Compound & Symmetry & Case & Functional & Remark & Result & expt. \\
\hline
BiSbSe$_{3}$ & - & neutral Se monovacancy (next to 3 Bi and 3 Sb) in a sheet, 35-atom cell & HSEsol & - & computed largest gap near E$_{F}$ 1.158 eV; computed E$_{LUMO}$ − E$_{HOMO}$ 1.158 eV & - \\
orthorhombic AlN$_{3}$Sc$_{2}$ & Immm & neutral Li interstitial, 30-atom cell & MS2 & - & computed largest gap near E$_{F}$ 1.061 eV; computed E$_{LUMO}$ − E$_{HOMO}$ 0.000 eV & - \\
trigonal AlIn$_{2}$N$_{6}$Sc$_{3}$ & P31m & neutral Sc monovacancy, 36-atom cell & DFT-r2SCAN & - & computed largest gap near E$_{F}$ 0.666 eV; computed E$_{LUMO}$ − E$_{HOMO}$ 0.341 eV & - \\
tetragonal HfO$_{8}$Zr$_{3}$ & P-42m & - & DFT-r2SCAN & - & computed largest gap near E$_{F}$ 4.680 eV; computed E$_{LUMO}$ − E$_{HOMO}$ 4.680 eV & - \\
monoclinic Pb$_{6}$SSe$_{5}$ & P2/m & In dopant on a Pb site (site 2 of 4), 8.33% In & HSEsol & - & computed largest gap near E$_{F}$ 0.267 eV; computed E$_{LUMO}$ − E$_{HOMO}$ 0.000 eV & - \\
monoclinic AlBN$_{2}$ & Cm & - & HSE06@PBE & - & computed largest gap near E$_{F}$ 4.269 eV; computed E$_{LUMO}$ − E$_{HOMO}$ 4.269 eV & - \\
Ag2O3 & Fdd2 & - & HSE06@PBE & - & computed largest gap near E$_{F}$ 1.839 eV; computed E$_{LUMO}$ − E$_{HOMO}$ 1.839 eV & - \\
tetragonal Cd$_{3}$S$_{2}$Se & I-4m2 & Br dopant on a Se site, 1 in 5 & PBE+D3(BJ) & - & computed largest gap near E$_{F}$ 0.857 eV; computed E$_{LUMO}$ − E$_{HOMO}$ 0.000 eV & - \\
calcite-type iron borate & R-3c & - & DFT-PBE & - & computed largest gap near E$_{F}$ 0.745 eV; computed E$_{LUMO}$ − E$_{HOMO}$ 0.745 eV & - \\
orthorhombic GeN$_{4}$Si$_{2}$ & Imma & C dopant on a N site (next to 1 Ge and 3 Si), 1 in 16 & DFT-r2SCAN & - & computed largest gap near E$_{F}$ 0.947 eV; computed E$_{LUMO}$ − E$_{HOMO}$ 0.129 eV & - \\
GeP & C2/m & Si substituting for Ge (site 3 of 3), 1 in 18 & r2SCAN+rVV10 & doubtful: it relaxed to a cell whose proportions differ from the given one's by over 8% & computed largest gap near E$_{F}$ 0.752 eV; computed E$_{LUMO}$ − E$_{HOMO}$ 0.752 eV & undoped GeP (C2/m): band gap = 0.9 eV \\
YAlO3 & R32 & - & DFT-PBE & - & computed largest gap near E$_{F}$ 4.180 eV; computed E$_{LUMO}$ − E$_{HOMO}$ 4.180 eV & - \\
tungsten diselenide & - & neutral Se monovacancy in a sheet, 36-atom cell & DFT-PBEsol & - & computed largest gap near E$_{F}$ 1.211 eV; computed E$_{LUMO}$ − E$_{HOMO}$ 1.211 eV & - \\
tetragonal hafnium oxide & P4$_{2}$/nmc & - & HSE06@PBE & - & computed largest gap near E$_{F}$ 6.478 eV; computed E$_{LUMO}$ − E$_{HOMO}$ 6.478 eV & HfO2 (phase not stated): band gap = 6.0 eV \\
monoclinic GeSi & Pm & - & optB86b-vdW & - & computed largest gap near E$_{F}$ 0.489 eV; computed E$_{LUMO}$ − E$_{HOMO}$ 0.489 eV & Si0.5Ge0.5 (alloy, amorphous): optical gap = 1.45 eV (film, hydrogenated a-Si,Ge:H, about 50 at.% Ge, glow discharge, Tauc plot) \\
hexagonal ClMg$_{2}$P & P-6m2 & S dopant on a Cl site, 1 in 8 & DFT-r2SCAN & - & computed largest gap near E$_{F}$ 1.760 eV; computed E$_{LUMO}$ − E$_{HOMO}$ 0.000 eV & - \\
WMo2S4Se2 & P3m1 & As substituting for Se (next to 3 Mo), 1 in 8 & DFT-PBEsol & - & computed largest gap near E$_{F}$ 0.372 eV; computed E$_{LUMO}$ − E$_{HOMO}$ 0.000 eV & - \\
3R-silver indium oxide & - & - & DFT-PBEsol & - & computed largest gap near E$_{F}$ 0.270 eV; computed E$_{LUMO}$ − E$_{HOMO}$ 0.270 eV & band gap = 2.0 eV \\
orthorhombic HfO$_{4}$Sn & Cmmm & neutral O monovacancy (next to 1 Hf and 2 Sn), under +3% of biaxial strain in the (001) plane ({001} on the underlying tetragonal axes), 24-atom cell & DFT-HSE06 & - & computed largest gap near E$_{F}$ 1.878 eV; computed E$_{LUMO}$ − E$_{HOMO}$ 1.878 eV & - \\
In3GaO6 & R3 & - & HSE06@PBE & - & computed largest gap near E$_{F}$ 2.903 eV; computed E$_{LUMO}$ − E$_{HOMO}$ 2.903 eV & - \\
tetragonal AlN$_{2}$Sc & P4/mmm & neutral interstitial N, 32-atom cell & DFT-HSE06 & doubtful & computed largest gap near E$_{F}$ 0.586 eV & - \\
hexagonal AlIn$_{2}$O$_{6}$Sc & P-6m2 & F dopant on an O site (next to 3 Al), 1 in 18 & DFT-PBE & - & computed largest gap near E$_{F}$ 1.939 eV; computed E$_{LUMO}$ − E$_{HOMO}$ 0.000 eV & - \\
rhombohedral C$_{5}$Si$_{4}$Ti & R3m & neutral antisite Si on the Ti sublattice, 40-atom cell & DFT-PBEsol & - & computed largest gap near E$_{F}$ 1.302 eV; computed E$_{LUMO}$ − E$_{HOMO}$ 1.302 eV & - \\
rhombohedral Cl$_{6}$SiZn & R-3 & - & HSE06@PBE & - & computed largest gap near E$_{F}$ 3.599 eV; computed E$_{LUMO}$ − E$_{HOMO}$ 3.599 eV & - \\